Computed values

compound  symmetry  case  theory  remark  result  experimental value
Cd2SSe  P3m1  -0.5% biaxial strain in the (0001) plane  DFT (PBEsol)  -  volume 26.3 Å³/atom  -
Ge3S3Sb2Te3  No. 8  -  r2SCAN meta-GGA  -  d_min(Te–first shell) 2.723 Å; longest Te bond length in the first coordination shell 3.369 Å  -
zinc-blende GaN  -  +0.5% uniaxial strain along [111]  revPBE  -  ΔE vs. the undeformed cell 0.279 meV atom⁻¹; uniaxial stress (+ tensile, − compressive) 1.612 GPa  -
CrNiSe2  No. 164  at 5 GPa  DFT (PBE)  -  total magnetic moment per atom 0.56 Bohr magnetons per atom  -
rutile GeO2  -  -  PW91  doubtful: it includes the strain energy of another functional's geometry  ΔEf -1.61 eV per atom  formation enthalpy -580.1 kJ/mol (298.15 K)
Cd4HfSnO8  P2/m  at 7.5 GPa  DFT (PBEsol)  -  theoretical Eg 0.95 eV  -
CoCuNiSn  No. 11  +1.5% uniaxial strain along [001]  DFT (PBE)  -  theoretical Eg 0.00 eV  -
MnS5Zn4  No. 156  -1.6% biaxial strain in the (11-20) plane  DFT (PBE)  -  maximum spin magnetic moment on a single atom 4.283 μB; ΔE vs. the undeformed cell 3.967 meV atom⁻¹; average in-plane stress (tensile positive) -1.850 GPa  -
GeSi2  No. 44  -0.8% biaxial strain in the (001) plane  DFT (PBEsol)  without LO-TO splitting  highest-frequency Γ mode without LO–TO splitting 484 1/cm  -
Ba3Ni2WO9  P63/mmc  -  PBE+U  -  length of lattice vector a 5.729 Å; lattice parameter c 14.40 Å  -
InAlSn4P2  P-6m2  -  r2SCAN meta-GGA  doubtful  density of states at the Fermi level 0.461 states/eV per atom  -
Br5ClIn6  No. 12  -  DFT (PBEsol)  -  volume 28.6 Å³/atom  -
GaPbTe  No. 166  -1% biaxial strain in the (0001) plane  rev-vdW-DF2  -  DOS within ~0.2 eV of EF 0.533 states/eV per atom; ΔE vs. the undeformed cell 1.323 meV atom⁻¹; average in-plane stress (tensile positive) -0.609 GPa  -
PbS2Zn  No. 8  +0.75% biaxial strain in the (010) plane  DFT-LDA  -  directional harmonic mean hole mass ⟨1/mh*⟩⁻¹ 0.459 m_e  -
RbN3  P4/mmm  -  DFT-LDA  -  directional harmonic mean hole mass ⟨1/mh*⟩⁻¹ 2.053 m_e; elastic stiffness c11 42.75 GPa; elastic stiffness c12 11.60 GPa; elastic stiffness c13 19.03 GPa; elastic stiffness c33 88.29 GPa  -
GaIn3Se2Te2  No. 156  +1% biaxial strain in the (0001) plane  PET-OMAD-S+D3(BJ) (machine-learned potential)  -  volume 29.2 Å³/atom  -
Bi4SeTe2  No. 166  +0.8% uniaxial strain along [1-100]  PBE+D3(BJ)  without LO-TO splitting  highest-frequency Γ mode without LO–TO splitting 139 1/cm  -
ZrSe2  Pca21  -  HSE06@PBE  -  theoretical Eg 1.38 eV  ZrSe2 (1T, P-3m1): band gap 1.1 eV
LiZnN  F-43m  +1.6% biaxial strain in the (110) plane  PW91  -  theoretical lowest direct band-gap energy E_dir 0.382 eV  unstrained LiZnN (F-43m): band gap 1.91 eV (at an unstated temperature)
CdMgO2  No. 156  -  DFT (PBEsol)  -  Voigt–Reuss–Hill shear modulus 28.73 GPa; Young's modulus (Voigt–Reuss–Hill average) 79.15 GPa; elastic stiffness c11 138.8 GPa; elastic stiffness c12 82.57 GPa; elastic stiffness c13 87.58 GPa  -
Ge3Ni3PtSi  No. 6  -  MS2  -  theoretical Eg 0.00 eV  -
chalcopyrite P2SiZn  No. 122  -  optB88-vdW  -  theoretical lowest direct band-gap energy E_dir 1.387 eV  smallest direct gap 3.03 eV (80 K, thermoreflection)
S3Se2Zn5  No. 160  +2% uniaxial strain along [1-100]  Stillinger-Weber (force field)  -  volume 21.2 Å³/atom  -
h-O3W  No. 191  -  DFT (PBE)  -  volume 15.3 Å³/atom  volume 14.99 Å³/atom (diffraction)
AlInO6Sc2  No. 187  on the lattice of Sc2GaAlO6  mBJ  doubtful  directional harmonic mean hole mass ⟨1/mh*⟩⁻¹ 1.892 m_e  -
AlNi  No. 12  -  DFT (PBEsol)  -  DOS within ~0.2 eV of EF 0.385 states/eV per atom; Fermi velocity averaged over the Fermi surface 4.957 10⁵ m/s  -
AlGaN6Sc4  No. 5  -  DFT (PBE)  -  B0 203 GPa  -
C2GeMn6Sn  No. 123  -  SCAN  -  total magnetic moment per atom 1.22 Bohr magnetons per atom  MnSn0.166667Ge0.166667C0.333333 (alloy, Pm-3m): saturation moment per atom 0.144 μB (1.8 K, isothermal magnetization M(H))
CaKO6TaZr  No. 216  -  r2SCAN meta-GGA  doubtful  directional harmonic mean hole mass ⟨1/mh*⟩⁻¹ 1.410 m_e  -
MgO3Sn  No. 140  -  HSE06@PBE  -  theoretical Eg 2.92 eV  MgO3Sn (phase not stated): optical gap 3.38 eV (film, direct allowed, spray-deposited from 1:1 Mg:Sn solution, annealed at 500 C, Tauc plot)
HfN5Ti4  No. 87  -  r2SCAN meta-GGA  -  volume 10.0 Å³/atom  -
monoclinic Cu2S3Sn  -  -  r2SCAN meta-GGA  -  volume 20.0 Å³/atom  volume 20.06 Å³/atom (293 K, diffraction)